Computed values

1. orthorhombic Al4CO4 (space group Cmc21), +2% uniaxial strain along [010], other dimensions held: DFT-r2SCAN mean NN distance 1.808 Å, minimum first-shell distance around C 1.906 Å, longest C bond length in the first coordination shell 1.968 Å
2. orthorhombic Rh5Sc (space group Cmmm): DFT-PBEsol calculated band gap 0.0 eV
3. orthorhombic AsTa (space group Immm), on the lattice of TaSi: MS2 electronic density of states near the Fermi level (within about 0.2 eV) 0.601 states/eV per atom, Fermi velocity averaged over the Fermi surface 5.045 10⁵ m/s
4. KAuSe (space group Pnma): DFT-PBEsol ΔH_f -0.7 eV per atom
5. tetragonal AsB3N2 (space group I-4m2): DSH calculated band gap 1.7 eV
6. tetragonal AlGa2InP4 (space group P-4m2): PBEsol on HSE06 bands+SOC directionally averaged hole mobility at 300 K 183.4 cm²/Vs, μ_h in the basal plane at 300 K 195.2 cm²/Vs, μ_h,c (300 K) 159.8 cm²/Vs
7. orthorhombic CdPd (space group Pnma): DFT-PBEsol volume per atom 17 A^3/atom [measured: CdPd (P4/mmm): volume = 16.64 Å³/atom (diffraction)]
8. trigonal Si2Sn (space group P3m1), +3.6% biaxial strain in the (0001) plane: GFN1-xTB (tight binding) volume per atom 27 A^3/atom
9. trigonal CdKLiS2 (space group P3m1): DFT-PBEsol low-frequency dielectric constant 9
10. tetragonal AgCuZn (space group I4mm): SOGGA volume per atom 14 A^3/atom
11. tetragonal InMg3Pd2 (space group P4/mmm): DFT-PBEsol electronic density of states near the Fermi level (within about 0.2 eV) 0.326 states/eV per atom, Voigt–Reuss–Hill shear modulus 14.06 GPa, Hill Young's modulus E_H 39.36 GPa, c11 86.86 GPa, c12 60.47 GPa, c13 68.98 GPa
12. orthorhombic HfNi2TiW2 (space group Imm2): PET-OMat-S (machine-learned potential) Debye temperature Θ_D from the average sound velocity 303.6 K